We ran HSE06@PBE on GeSiO4 [P21, no. 4] (ε_[100] = +3%, uniaxial) and found that its calculated E_g (direct) is 6.081 eV.

When indium aluminum nitride (In5Al2N7) [C2, no. 5] is calculated with PBE0@PBE, the calculated E_g (direct) is 2.139 eV.

When Ta2O5 [Cm] (+3% uniaxial strain along [001]) is calculated with PBEsol, the calculated E_g (direct) is 2.933 eV. Experimentally, unstrained Ta2O5 (Amm2) has a band gap of 4.0 eV (powder, diffuse reflectance).

We ran LDA on cubic AlP (+3.38% shear, axes [110] and [001]) and found that its calculated E_g (direct) is 3.012 eV. Experimentally, unstrained AlP (F-43m) has a smallest direct gap of 3.6 eV (298 K, at zone centre).

We ran r2SCAN on cesium potassium magnesium selenide (CsKMgSe2) [P-4m2, no. 115] (under an applied pressure of 1.5 GPa) and found that its calculated E_g (direct) is 2.455 eV.

When Zr7P4O8 [P-1] is calculated with PBE0@PBE, the calculated E_g (direct) is 2.325 eV.

When MgZn3O4 [Pm-3m] is calculated with LDA, the calculated E_g (direct) is 2.192 eV. Measurements on MgZn3O4 (alloy, P63mc) find a band gap of 3.83 eV (film, optical absorption).

We ran HSE06 on ScBiAl2O6 [R3] and found that its calculated E_g (direct) is 3.937 eV.

When TiGeSiO6 [P2, no. 3] is calculated with HSE06, the calculated E_g (direct) is 6.093 eV.

When h-BN [P63/mmc] (-2% uniaxial strain along [11-20]) is calculated with GW (G₀W₀@PBE), the calculated E_g (direct) is 5.193 eV. Experiment gives BN (hexagonal (layered), P63/mmc) a smallest direct gap of 6.42 eV (film, 300 K, photocurrent excitation spectroscopy).

When hafnium platinum sulfide (HfPtS4) [P2/m, no. 10] (ε_[100] = +1%, uniaxial) is calculated with PBE, the calculated E_g (direct) is 0.950 eV.

We ran LDA on indium gallium aluminum phosphide (InGaAlP3) [P3m1, no. 156] (at the lattice parameters of InGaAlAs3) and found that its calculated E_g (direct) is 0.466 eV.

When Sn3ZnO4 [Pmm2] (+3% biaxial strain in the (001) plane) is calculated with PBE0@PBE, the calculated E_g (direct) is 3.194 eV.

We ran HSE06 on potassium gallium sulfide (K3GaS3) [P21/c, no. 14] and found that its calculated E_g (direct) is 3.837 eV.

We ran HSEsol on SnO2 [P6222] (at 6 GPa) and found that its calculated E_g (direct) is 3.475 eV. As measured, SnO2 (rutile, P42/mnm) at ambient pressure has a band gap of 3.5 eV.

When potassium strontium iodide (KSrI3) [P4/mbm, no. 127] is calculated with HSE06@PBE, the calculated E_g (direct) is 4.344 eV.